We ran DFT (PBE) on HfZrTi2O8 [Pmmm] (-2% biaxial strain in the (001) plane) and found that its cell volume per atom is 11 Å^3/atom.
When P$_{2}$O$_{3}$ [Fd$\bar{3}$m] is calculated with PET-OMAD-S+D3(BJ) (machine-learned potential), the cell volume per atom is 16 Å^3/atom. In experiments on P2O3 (P21/m), the volume is 16.60 Å³/atom (diffraction).
We ran PBE+D4 on 2H delafossite CuGaO$_{2}$ and found that its cell volume per atom is 11 Å^3/atom. Measurements on CuGaO2 (R-3m) find a volume of 11.32 Å³/atom (diffraction).
When RbYOSe [Pmm2] is calculated with DFT (r2SCAN), the cell volume per atom is 30 Å^3/atom.
When Ge$_{2}$Al$_{2}$Se$_{5}$ [P$\bar{3}$m1] is calculated with DFT (LDA), the cell volume per atom is 21 Å^3/atom.
We ran DFT (PBEsol) on PdCoOS [R3m] (+2% biaxial strain in the (11-20) plane) and found that its cell volume per atom is 13 Å^3/atom.
We ran DFT (PBEsol) on L10 PtPd [P4/mmm] (-0.5% biaxial strain in the (001) plane) and found that its cell volume per atom is 15 Å^3/atom.
When B20 NiSi is calculated with optB86b-vdW, the cell volume per atom is 11 Å^3/atom. Experimentally, NiSi (Pnma) has a volume of 12.10 Å³/atom (diffraction).